First-principles data

We ran LDA on TiSi2Se6 in P-31m, No. 162 and found that its volume is 19.7 Å³ per atom. We ran SG4 on LiRhF4 in Cmmm, No. 65 (+2.4% uniaxial strain along [010]) and found that its volume is 11.8 Å³ per atom. We ran HISS on Sr5CaGa4As8 in C2 and found that its volume is 26.4 Å³ per atom. In experiments on Ge (Fd-3m), the volume is 22.63 Å³/atom (298 K, diffraction). We ran GFN1-xTB (tight binding) on germanium-IV and found that its volume is 22.6 Å³ per atom. We ran rSCAN on TaIrSn in F-43m, No. 216 and found that its volume is 19.8 Å³ per atom. When ordered Ba0.5Sr0.5I0.5Cl1.5 in R3m, No. 160 is calculated with r²SCAN, the volume is 35.5 Å³ per atom. When CCl4 (tetrachloromethane) in I-42m, No. 121 is calculated with r2SCAN+D3(BJ), the volume is 25.2 Å³ per atom. We ran AM05 on Au2SiSe3 in Cc, No. 9 and found that its volume is 23.8 Å³ per atom.